We ran HSEsol on neutral interstitial tin (Sn<sub>i</sub>) in zinc-blende SiSn (32-atom simulation cell) and found that its calculated widest gap near the Fermi level is 0.369 eV and its calculated gap between filled and empty levels is 0.369 eV.
When Ba<sub>2</sub>SrSn<sub>3</sub>O<sub>9</sub> (barium strontium tin oxide) [P4/mmm, tetragonal] is calculated with LAK, the calculated widest gap near the Fermi level is 2.304 eV and the calculated gap between filled and empty levels is 2.304 eV.
When a neutral silicon-on-tin antisite defect (Si<sub>Sn</sub>) in SnSi<sub>4</sub>C<sub>5</sub> [R3m, rhombohedral] (40-atom simulation cell) is calculated with DFT (LDA), the calculated widest gap near the Fermi level is 1.315 eV and the calculated gap between filled and empty levels is 1.315 eV.
Measurements on undoped YPO4 (I41/amd) find a band gap of 8.1 eV. When a neutral P vacancy in xenotime YPO4 [I41/amd] (36-atom cell) is calculated with HSE06@PBE, the calculated widest gap near the Fermi level is 3.169 eV, the calculated gap between filled and empty levels is 1.818 eV, the net spin moment of the cell is 5 μB and the largest spin moment on one atom is 0.814 μB.
We ran DFT-HSE06 on sulfur-site arsenic (As<sub>S</sub>) (site 2 of 3) in Sn<sub>4</sub>S<sub>7</sub>Se [R3m, rhombohedral] (7.14% As-doped) and found that its calculated widest gap near the Fermi level is 0.382 eV and its calculated gap between filled and empty levels is 0.000 eV.
Measurements on Mo0.25W0.75S2 (alloy, P63/mmc) find an optical gap of 1.9 eV (1 layer, reflectance contrast at room temperature). We ran PBE+D3(BJ) on sulfur-site phosphorus (P<sub>S</sub>) (site 2 of 4) in W<sub>3</sub>MoS<sub>8</sub> (tungsten molybdenum sulfide) [Pmm2, orthorhombic] (site fraction 1/16) and found that its calculated widest gap near the Fermi level is 0.473 eV and its calculated gap between filled and empty levels is 0.000 eV.
In the lab, In2S3 (I41/amd) shows a band gap of 1.96 eV. We ran HSE06@PBE on indium(III) sulfide [P6<sub>1</sub>, hexagonal] and found that its calculated widest gap near the Fermi level is 2.650 eV and its calculated gap between filled and empty levels is 2.650 eV.
We ran PBEsol+U on oxygen-site nitrogen (N<sub>O</sub>) (next to 1 Hf and 2 Ti) in HfGeZrTiO<sub>8</sub> [Pm, monoclinic] (12.5% N-doped) and found that its calculated widest gap near the Fermi level is 0.844 eV and its calculated gap between filled and empty levels is 0.303 eV.
When a neutral Sb-on-P antisite in Al6As3SbP2 [Cm] (36-atom cell) is calculated with DFT-HSE06, the calculated widest gap near the Fermi level is 1.808 eV and the calculated gap between filled and empty levels is 1.808 eV.
When a neutral oxygen interstitial (O<sub>i</sub>) in InGa<sub>2</sub>Al<sub>3</sub>N<sub>6</sub> (indium gallium aluminum nitride) [Cm, monoclinic] (36-atom simulation cell) is calculated with r²SCAN+D3(BJ), the calculated widest gap near the Fermi level is 2.470 eV and the calculated gap between filled and empty levels is 2.470 eV.
We ran PBE0 on Na<sub>3</sub>Cu<sub>5</sub>O<sub>4</sub> (sodium copper oxide) [Cm, monoclinic] and found that its calculated widest gap near the Fermi level is 3.012 eV and its calculated gap between filled and empty levels is 3.012 eV.
In the lab, ZnSnO3 (phase not stated) shows a band gap of 3.5 eV (1e+20 carriers per cm³). We ran PW91 on a neutral vacancy on the oxygen sublattice (V<sub>O</sub>) (site 1 of 2) in zinc metastannate [R32, rhombohedral] (40-atom simulation cell) and found that its calculated widest gap near the Fermi level is 1.657 eV and its calculated gap between filled and empty levels is 1.657 eV.